Computed values

Q: What does DFT (PBEsol) give for Ti3V2N5 (space group Immm, #71) (-1.5% uniaxial deformation along [100], cell otherwise fixed)?
A: The density of states N(E) averaged over approximately EF ± 0.2 eV is 0.600 states/eV per atom, the elastic strain energy is 3.645 meV/atom and the stress along the uniaxial loading direction (positive for tension) is -8.596 GPa.

Task: estimate the SCAN result for Sn2Pb3Si3 (space group Pm, #6) (biaxially strained by -1.6% in the (001) plane).
Answer: density of states N(E) averaged over approximately EF ± 0.2 eV 0.393 states/eV per atom

Q: What does DFT-LDA give for MnAu2 (space group I4/mmm, #139) (pressure: 15 GPa)?
A: The calculated energy band gap is 0.0 eV.

Q: What does r2SCAN meta-GGA give for BaAu5 (space group P6/mmm, #191)?
A: The crystallographic density Dx is 13.89 g/cm3, the mean nearest-neighbour (NN) spacing is 2.908 angstrom, the lattice constant a is 5.880 angstrom and the average distance from the Au site to its first coordination shell is 2.854 angstrom.
When it is measured, a = 5.69, c = 4.54 Å (CaZn5 type).

Task: estimate the MACE-MPA-0 (machine-learned potential) result for SnSi2Ge3 (space group Imm2, #44) (biaxially strained by +1.2% in the (001) plane).
Answer: volume 24 Å³/atom

Q: What does HSE06 hybrid DFT give for orthorhombic tridymite (silica) (space group C222_1, #20) (biaxially strained by -1% in the (001) plane)?
A: The calculated smallest direct gap is 7.362 eV.
In the lab, unstrained SiO2 (P42/mnm) shows an optical gap of 8.75 eV (single crystal, 290 K, optical absorption threshold).

Task: estimate the PET-MAD-S 1.6 (machine-learned potential) result for Na2TiCrO6 (space group P4/mmm, #123).
Answer: arithmetic mean of the Voigt and Reuss shear moduli 101.1 GPa, Hill-averaged Young's modulus 254.9 GPa, single-crystal elastic constant C11 367.4 GPa, single-crystal elastic constant C12 100.7 GPa, single-crystal elastic constant C13 79.40 GPa and single-crystal elastic constant C33 346.1 GPa

Task: estimate the r2SCAN meta-GGA result for HfAg3 (space group P6_3/mmc, #194) (with the lattice vectors of HfPd3).
Answer: mean nearest-neighbour (NN) spacing 2.808 angstrom and mean bond length between the Ag site and its 12 nearest neighbours 2.815 angstrom

Q: What does PBE+D3(BJ) give for Te3O4 (space group Pmmm, #47) (remark: doubtful: the gap is so narrow that the bands may be crossed or inverted)?
A: The calculated smallest direct gap is 0.309 eV.

Q: What does DFT (PBEsol) give for Mo2Re2ZnAl (space group Cm, #8) (biaxially strained by +2.4% in the (100) plane)?
A: The maximum first-shell Zn–neighbour separation r_max is 3.250 angstrom and the out-of-plane strain normal to (100) is -2.694 %.

Task: estimate the PBE+D3(BJ) result for MoPI (space group P-6m2, #187).
Answer: calculated energy band gap 0.0 eV

Q: What does DFT (PBE) give for monoclinic gallium oxide (+2% [010] uniaxial strain)?
A: The volume is 11 Å³/atom.
Measurements on unstrained Ga2O3 (C2/m) find a volume of 10.44 Å³/atom (273 K, diffraction).

Task: estimate the DFT (PBEsol) result for a 2D form of lead chloride.
Answer: ionisation energy 7.3 eV

Task: estimate the PET-OMat-S (machine-learned potential) result for MnCu3 (space group Cmmm) (remark: not the ground state).
Answer: ΔEf 0.1 eV per atom

Task: estimate the AM05 result for Rb2InScSe4 (space group I-42m).
Answer: volume 31 Å³/atom

Task: estimate the DFT (PBE) result for SnGePb6 (space group Amm2) (remark: doubtful).
Answer: density of states N(E) averaged over approximately EF ± 0.2 eV 0.480 states/eV per atom

Q: What does GW (G0W0@PBE) give for HfZrNi2Sn2 (space group R3m)?
A: The calculated smallest direct gap is 1.156 eV.

Task: estimate the PW91 result for Y3CdAlS7 (space group P6_3, #173) (biaxially strained by +1.5% in the (0001) plane).
Answer: calculated energy band gap 2.3 eV

Task: estimate the DFT (PBEsol) result for C15 CaAl2 (pressure: 1.5 GPa).
Answer: density of states N(E) averaged over approximately EF ± 0.2 eV 0.467 states/eV per atom and melting point 1577 K
As measured, CaAl2 (Fd-3m) at ambient pressure has a melting point of 1352 K.

Q: What does Tersoff (force field) give for SiGe (space group P21/m) (+1% biaxial strain in the (001) plane)?
A: The lowest optical phonon frequency at Γ (imaginary shown as negative) is 124.9 1/cm.

Task: estimate the DFT (PBEsol) result for AuTe2I (space group Pmma, #51) (biaxially strained by -2% in the (001) plane).
Answer: elastic strain energy 4.796 meV/atom and average of the two in-plane principal stresses (tension taken as positive) -1.265 GPa

Task: estimate the DFT (PBEsol) result for sodium bifluoride (space group R-3m, #166) (-2.4% [0001] uniaxial strain).
Answer: volume 12 Å³/atom
As measured, unstrained NaHF2 (R-3m) has a volume of 11.98 Å³/atom (diffraction).

Task: estimate the PET-OMAD-S+D3(BJ) (machine-learned potential) result for GaB3N2P2 (space group Pmm2, #25).
Answer: volume 13 Å³/atom

Task: estimate the PET-OMat-S (machine-learned potential) result for TaNbRu5Pt (space group Pmm2, #25).
Answer: volume 15 Å³/atom

Q: What does DFT-LDA give for NbPBr (space group P-6m2, #187)?
A: The density of states N(E) averaged over approximately EF ± 0.4 eV is 0.694 states/eV per atom.

Q: What does DFT (PBEsol) give for willemite-II Si3N4 (space group I-43d)?
A: The ΔEf is -1.2 eV per atom.
When Si3N4 (β, P63) is measured, the formation enthalpy is -827.8 kJ/mol.

Q: What does HSEsol give for GeSc2SeTe3 (space group Imm2, #44)?
A: The calculated smallest direct gap is 0.816 eV.

Q: What does DFT (PBEsol) give for germanium (space group Cmcm, #63)?
A: The crystallographic density Dx is 4.899 g/cm3, the mean nearest-neighbour (NN) spacing is 2.443 angstrom, the lattice constant a is 4.012 angstrom, the cell length b is 11.15 angstrom, the lattice parameter c is 13.20 angstrom and the mean bond length between the Ge site and its 4 nearest neighbours is 2.462 angstrom.
As measured, Ge (Fd-3m) has a density of 5.327 g/cm³ (298 K, given as specific gravity).

Task: estimate the PBE+D3(BJ) result for Ga2SeS (space group P63mc) (-0.75% biaxial strain in the (0001) plane).
Answer: hole effective mass (harmonic mean over directions) 0.338 m₀, elastic strain energy 1.185 meV/atom and average of the two in-plane principal stresses (tension taken as positive) -0.924 GPa

Q: What does r2SCAN meta-GGA give for NiCd (space group P-6m2, #187) (remark: doubtful)?
A: The Fermi velocity averaged over the Fermi surface is 4.486 10⁵ m/s.

Task: estimate the AM05 result for LiBiH6 (space group R-3, #148).
Answer: lowest optical phonon frequency at Γ (imaginary shown as negative) 210.6 1/cm

Q: What does r2SCAN meta-GGA give for KNbO3 (space group P4mm)?
A: The calculated energy band gap is 2.0 eV.